DFT results

Calculations on AlN [F-43m] (+1% biaxial strain in the (111) plane) with GLLB-SC yield a hole mass (harmonic mean over directions) of 0.720 m_e.

Calculations on ZrTiN2I2 [Pmm2] with DFT-LDA (remark: doubtful: the gap is so narrow that the bands may be inverted) yield a hole mass (harmonic mean over directions) of 0.241 m_e.

Calculations on Y₂SSe₂ [P6̄m2, No. 187] with SCAN yield a hole mass (harmonic mean over directions) of 0.321 m_e.

Calculations on ordered WS₁.₇₅Se₀.₂₅ [P3m1, No. 156] (-1% uniaxial strain along [11-20]) with r²SCAN yield a hole mass (harmonic mean over directions) of 0.876 m_e.

Calculations on Mg6S4TeSe [P3] (-1.2% biaxial strain in the (0001) plane) with GGA-PBEsol (remark: doubtful) yield a hole mass (harmonic mean over directions) of 0.674 m_e.

Calculations on Ca2TiSnO6 [Amm2] with GGA-PBE (remark: doubtful) yield a hole mass (harmonic mean over directions) of 1.584 m_e.

With GGA-PBE, we obtain for Al₂BN₃ [P3m1, No. 156] a hole mass (harmonic mean over directions) of 0.826 m_e.

With PW91, we obtain for ordered GeS₀.₅Se₀.₅ [P2₁/m, No. 11] (-2.4% uniaxial strain along [100]) a hole mass (harmonic mean over directions) of 0.499 m_e.

Calculations on CaZn₆O₇ [Imm2, No. 44] with DFT-LDA yield a hole mass (harmonic mean over directions) of 1.614 m_e.

Calculations on cubic perovskite CsPbBr₃ with GGA-PBE yield a hole mass (harmonic mean over directions) of 0.181 m_e. Experimentally, CsPbBr3 (Pnma) has a hole mass of 0.24 m_e (single crystal, angle-resolved photoelectron spectroscopy).

Calculations on Ta2O5 [Pmmn] (-1% uniaxial strain along [001]) with GGA-PBEsol yield a hole mass (harmonic mean over directions) of 2.154 m_e.

With GGA-PBE, we obtain for MgTiO₃ [R3̄, No. 148] (on the lattice of MgSnO3) (remark: doubtful) a hole mass (harmonic mean over directions) of 2.240 m_e.